Q: What does DFT-r2SCAN give for Ba2Br5 in Ibam (remark: without LO-TO splitting)?
A: The top optical phonon is 151 cm-1.

Task: estimate the DFT-PBEsol result for CoV2 in I4/mcm (remark: without LO-TO splitting).
Answer: top optical phonon 395 cm-1

Q: What does DFT-r2SCAN give for cubic antiperovskite SnCa3O (+1.5% biaxial strain in the (110) plane) (remark: without LO-TO splitting)?
A: The top optical phonon is 291 cm-1.

Task: estimate the MACE-MPA-0 (machine-learned potential) result for BaSiP2O8 in C2/m (remark: without LO-TO splitting).
Answer: top optical phonon 1135 cm-1

Q: What does MACE-MPA-0 (machine-learned potential) give for In3IrAu2 in P4/mmm (remark: doubtful: it relaxed to a cell whose proportions differ from the given one's by over 8%; without LO-TO splitting)?
A: The top optical phonon is 147 cm-1.

Q: What does DFT-r2SCAN give for AlLuY2O6 in R-3 (remark: without LO-TO splitting)?
A: The top optical phonon is 697 cm-1.

Q: What does DFT-HSE06 give for Cu2SiS3 in Cmc2_1 (-1% biaxial strain in the (001) plane) (remark: without LO-TO splitting)?
A: The top optical phonon is 581 cm-1.

Task: estimate the PET-OMat-S (machine-learned potential) result for VW3C4 in P-6m2 (remark: without LO-TO splitting).
Answer: top optical phonon 759 cm-1

Q: What does DFT-PBEsol give for TiAuAl2 in P4/mmm (remark: without LO-TO splitting)?
A: The top optical phonon is 350 cm-1.

Q: What does SevenNet-0 (machine-learned potential) give for PtMo2HfS8 in C2/m (remark: without LO-TO splitting)?
A: The top optical phonon is 335 cm-1.

Q: What does PBEsol+D3(BJ)-ATM give for AuAgCl6 in R-3 (remark: without LO-TO splitting)?
A: The top optical phonon is 314 cm-1.

Q: What does MACE-MPA-0 (machine-learned potential) give for full-Heusler FeCo2Si (-3.6% uniaxial strain along [001]) (remark: without LO-TO splitting)?
A: The top optical phonon is 300 cm-1.

Q: What does PET-OMat-S (machine-learned potential) give for In2AsN in P4/mmm (at 8 GPa) (remark: without LO-TO splitting)?
A: The top optical phonon is 276 cm-1.

Q: What does MACE-MPA-0 (machine-learned potential) give for chalcopyrite GaCuS2 in I-42d (remark: without LO-TO splitting)?
A: The top optical phonon is 329 cm-1.
In the lab, it shows a highest zone-centre phonon of 372 cm⁻¹ (chalcopyrite, Raman spectroscopy).

Task: estimate the AM05 result for B8 MgTe (+3% biaxial strain in the (11-20) plane, other dimensions held) (remark: without LO-TO splitting).
Answer: top optical phonon 284 cm-1

Task: estimate the PET-OMat-S (machine-learned potential) result for Sc3MgN in Pm-3m (remark: without LO-TO splitting).
Answer: top optical phonon 383 cm-1

Q: What does PET-OMAD-S (machine-learned potential) give for CaMg3 in P63/mmc (remark: without LO-TO splitting)?
A: The top optical phonon is 222 cm-1.

Task: estimate the SevenNet-l3i5 (machine-learned potential) result for Co2Sn3 in P-3m1 (on the lattice of Co2In3) (remark: without LO-TO splitting).
Answer: top optical phonon 176 cm-1

Q: What does DFT-PBEsol give for Nb2WTaC4 in P3m1 (remark: without LO-TO splitting)?
A: The top optical phonon is 715 cm-1.

Q: What does DFT-PBEsol give for Cr3Si-type SnMo3 (remark: without LO-TO splitting)?
A: The top optical phonon is 244 cm-1.

Q: What does SevenNet-l3i5 (machine-learned potential) give for ZnZrSc in P4/nmm (remark: without LO-TO splitting)?
A: The top optical phonon is 179 cm-1.

Q: What does PET-OMat-S (machine-learned potential) give for InCu2PdCo in P3m1 (on the lattice of CoPdAu2In) (remark: without LO-TO splitting)?
A: The top optical phonon is 176 cm-1.

Task: estimate the DFT-r2SCAN result for alpha-V2Zn2O7 (-1% uniaxial strain along [001]) (remark: without LO-TO splitting).
Answer: top optical phonon 980 cm-1

Task: estimate the DFT-HSE06 result for ordered Cd0.8Hg0.2Se in R3m (at 8 GPa) (remark: without LO-TO splitting).
Answer: top optical phonon 229 cm-1

Q: What does DFT-PBEsol give for Be2KBO3F2 in R32 (-2.25% biaxial strain in the (10-10) plane, other dimensions held) (remark: without LO-TO splitting)?
A: The top optical phonon is 1339 cm-1.

Task: estimate the PET-OMAD-S (machine-learned potential) result for PtHfSi in Pnma (remark: without LO-TO splitting).
Answer: top optical phonon 381 cm-1

Task: estimate the r²SCAN+D3(BJ) result for AsOF in Pna2_1 (+2% uniaxial strain along [001]) (remark: without LO-TO splitting).
Answer: top optical phonon 807 cm-1

Task: estimate the DFT-HSE06 result for ordered Ga0.5Al0.5BP2 in Pm (remark: without LO-TO splitting).
Answer: top optical phonon 738 cm-1

Q: What does DFT-PBEsol give for GaCo4Y in F-43m (remark: without LO-TO splitting)?
A: The top optical phonon is 323 cm-1.

Q: What does MACE-MPA-0 (machine-learned potential) give for SnInCu2Ag2 in I4mm (remark: without LO-TO splitting)?
A: The top optical phonon is 156 cm-1.

Task: estimate the HISS result for ZrP2 in P6/mmm (remark: without LO-TO splitting).
Answer: top optical phonon 289 cm-1

Task: estimate the PET-OMAD-S (machine-learned potential) result for ZrBa2GeO6 in Fm-3m (remark: without LO-TO splitting).
Answer: top optical phonon 736 cm-1